Calculated properties

Fe5Ga (Cmmm) was studied in r2SCAN meta-GGA, where its formation energy from the elements equals -0.07 eV atom⁻¹.

O72PbSr11V24 (Pm, #6) was studied in r2SCAN meta-GGA, where its formation energy from the elements equals -2.78 eV atom⁻¹.

TiV (P21/m, #11) was studied in r2SCAN meta-GGA, where its formation energy from the elements equals 0.04 eV atom⁻¹.

Within r2SCAN meta-GGA, BiTe3Zr4 (Pmmn, #59) is found to have a formation energy from the elements of -0.89 eV atom⁻¹.

NbSn (P213, #198) was studied in r2SCAN meta-GGA, where its formation energy from the elements equals -0.11 eV atom⁻¹.

H4Ni3O5 (C2/m, #12) was studied in r2SCAN+U, where its formation energy from the elements equals -1.12 eV atom⁻¹.

Within r2SCAN meta-GGA, C15 Co2Sc is found to have a formation energy from the elements of -0.28 eV atom⁻¹. Measurements on Co2Sc (Fd-3m) find a formation enthalpy of -97.5 kJ/mol (give or take 0.022, by direct synthesis calorimetry).

CuIn3Se5 (P1, #1) was studied in r2SCAN+rVV10, where its formation energy from the elements equals -0.61 eV atom⁻¹.

BaNi2Zn9 (I41/amd, #141) was studied in r2SCAN+rVV10, where its formation energy from the elements equals -0.22 eV atom⁻¹.

Within r2SCAN meta-GGA, CHf6 (P-31m, #162) is found to have a formation energy from the elements of -0.28 eV atom⁻¹.

Within r2SCAN meta-GGA, Ni5Si (P4/mmm, #123) is found to have a formation energy from the elements of -0.26 eV atom⁻¹.

CaLa2Zn8 (Immm, #71) was studied in r2SCAN+rVV10, where its formation energy from the elements equals -0.31 eV atom⁻¹.

Within r2SCAN meta-GGA, FeLa16O16S8Se3 (Cm, #8) is found to have a formation energy from the elements of -3.08 eV atom⁻¹.

Br6Li2NaSc (C2, #5) was studied in r2SCAN+rVV10, where its formation energy from the elements equals -1.84 eV atom⁻¹.

Within r2SCAN meta-GGA, La2MgO6V (R-3, #148) is found to have a formation energy from the elements of -3.36 eV atom⁻¹.

ordered Ba3.75Ca0.25OF6 (Cm, #8) was studied in PBE0, where its formation energy from the elements equals -3.78 eV atom⁻¹.